HSE run on BeSnAsP (Cc, #9) finished: calculated bandgap energy = 1.39 eV
HSE run on Ca3AsCl3 (Pm-3m, #221) finished: calculated bandgap energy = 2.76 eV
HSE run on ZrGeO4 (I4_1/a, #88) finished: calculated bandgap energy = 5.78 eV
r²SCAN run on Ba3Ta2O8 (R-3m, #166) finished: calculated bandgap energy = 5.22 eV
HSE run on In3AlN4 (Cm) finished: calculated bandgap energy = 1.41 eV
GW (G0W0@r²SCAN) run on AlSiCN (P3m1) finished: calculated bandgap energy = 1.94 eV
HSE run on α-PbBiVO5 finished: calculated bandgap energy = 4.00 eV
DD-RSH-CAM with spin-orbit coupling run on zircon-type ScAsO4 (I41/amd) finished: calculated bandgap energy = 7.68 eV
r²SCAN run on TaAu (P4/mmm, #123) finished: calculated bandgap energy = 0.00 eV
r²SCAN run on TaBO4 (I41/amd) finished: calculated bandgap energy = 4.04 eV
HSE run on MgZrO3 (R-3) finished: calculated bandgap energy = 6.23 eV
r²SCAN run on Ag4Cd3Sn (Pmma, #51) finished: calculated bandgap energy = 0.00 eV
evGW0 run on TaNbO2N2 (C2/m, #12) finished: calculated bandgap energy = 3.20 eV
HSE run on BaTe3 (P-421m) finished: calculated bandgap energy = 1.50 eV
HSE run on ordered GeTe0.8Se0.2 (I4/mmm, #139) finished: calculated bandgap energy = 0.34 eV
HSE run on calcite (CaCO3) finished: calculated bandgap energy = 7.16 eV
HSE run on ordered Hf0.75Zr0.25O2 (P2, #3) finished: calculated bandgap energy = 6.24 eV
r²SCAN+rVV10 run on Ca3AsI3 (I4_132, #214) finished: calculated bandgap energy = 2.28 eV
DD-r²SCANH with spin-orbit coupling run on Cu2InGaTe4 (I-4, #82) finished: calculated bandgap energy = 0.84 eV [measured: Cu2InGaTe4 (alloy, I-42d): band gap = 1.27 eV (film, optical absorption)]
HSE run on CdGaON (Pca2_1, #29) finished: calculated bandgap energy = 1.65 eV
r²SCAN run on Hf2GaC (P6_3/mmc, #194) finished: calculated bandgap energy = 0.00 eV
r²SCAN+rVV10 run on stannite-type Cu2CdGeTe4 finished: calculated bandgap energy = 0.16 eV
HSE run on ZnAlAsS (R3m, #160) finished: calculated bandgap energy = 2.27 eV
TASK run on Ba2CaO3 (P-3m1, #164) finished: calculated bandgap energy = 3.69 eV
HSE run on Cs3Rb(SeO3)2 (P-3m1, #164) finished: calculated bandgap energy = 5.54 eV
DD-r²SCANH with spin-orbit coupling run on CuGa3As2Se2 (P-4m2, #115) finished: calculated bandgap energy = 0.75 eV
HSE run on Pb2Y2O7 (Fd-3m, #227) finished: calculated bandgap energy = 2.32 eV
HSE run on TlIn3Se4 (I422, #97) finished: calculated bandgap energy = 0.75 eV
HSE run on Aurivillius-phase SrBi2Ta2O9 (Cmc21) finished: calculated bandgap energy = 3.74 eV [measured: band gap = 3.94 eV (photoconductivity)]
r²SCAN run on Mg3Co2Ga7 (C2/c) finished: calculated bandgap energy = 0.00 eV
HSE run on Ga8BiAs7 (F-43m, #216) finished: calculated bandgap energy = 0.57 eV
HSE run on SrZrO3 (Pnma) finished: calculated bandgap energy = 5.31 eV